Calculated properties

compound, symmetry, case, functional, remark, maximum zone-center phonon frequency (no LO-TO splitting) [cm-1], lab value
WV₃N₄, P3m1, -, DFT (PBEsol), without LO-TO splitting, 766, -
CsYCdCl₆, P312, -, PET-OMAD-S+D3(BJ) (machine-learned potential), without LO-TO splitting, 265, -
Mn₃Mg₂STe₄, R3m, -, r2SCAN meta-GGA, not the ground state; without LO-TO splitting, 361, -
SrAu₂ZnGa, I4̄m2, -, PET-OMat-S (machine-learned potential), without LO-TO splitting, 149, -
CdHg₂S₂Se, Cmc2₁, -, DFT (PBEsol), without LO-TO splitting, 281, -
BiSF, P3m1, -, SevenNet-l3i5+D3(BJ) (machine-learned potential), without LO-TO splitting, 285, -
InGa₆As₅Sb₂, Imm2, -, PET-OMAD-S (machine-learned potential), without LO-TO splitting, 255, -
ordered Mg₀.₅Zn₀.₅S₀.₇₅Te₀.₂₅, P3m1, at 2 GPa, DFT (PBEsol), without LO-TO splitting, 404, -
RbNaTeBr₆, P312, -, PBEsol+D4, without LO-TO splitting, 202, -
CsInCdBr₆, P312, -, HSE06 hybrid DFT, without LO-TO splitting, 184, -
hexagonal diamond Si, P63/mmc, -, DFT (PBEsol), without LO-TO splitting, 504, "highest zone-centre phonon = 516 cm⁻¹ (4-layer polytype, powder, Raman at room temperature)"
Hf₂GaO, R3m, -, r2SCAN meta-GGA, without LO-TO splitting, 444, -
Ge5Si2C, P3m1, -, GFN1-xTB (tight binding), without LO-TO splitting, 693, -
ZrNbSe₄, P2/m, -, vdW-DF-cx, without LO-TO splitting, 277, -
CaSF, C2/m, on the lattice of BaSF, SOGGA, without LO-TO splitting, 478, -
LaBiAl₂O₆, Imm2, +1.5% uniaxial strain along [100], r2SCAN meta-GGA, without LO-TO splitting, 757, -
MgCaNi₂P₂, P3̄m1, -, DFT (PBEsol), without LO-TO splitting, 346, -
Co4Al3Ge, P4/mmm, -, HSE06 hybrid DFT, doubtful; without LO-TO splitting, 354, -
CaAgCuSi₂, I4̄m2, at 6 GPa, HSE06 hybrid DFT, without LO-TO splitting, 485, -
Ba₂LaRuO₆, R3̄, -, HSE06 hybrid DFT, not the ground state; without LO-TO splitting, 760, -
ZrV4W, F-43m, at 6 GPa, SevenNet-l3i5 (machine-learned potential), without LO-TO splitting, 300, -
SrCaMgBiSb, Cmc2₁, -, DFT (PBEsol), without LO-TO splitting, 252, -
ZnTa₂N₄, Fd3̄m, -, r2SCAN meta-GGA, without LO-TO splitting, 758, -
InAl₃Ga₂N₆, Cm, -1.5% biaxial strain in the (001) plane, DFT (PBEsol), without LO-TO splitting, 762, -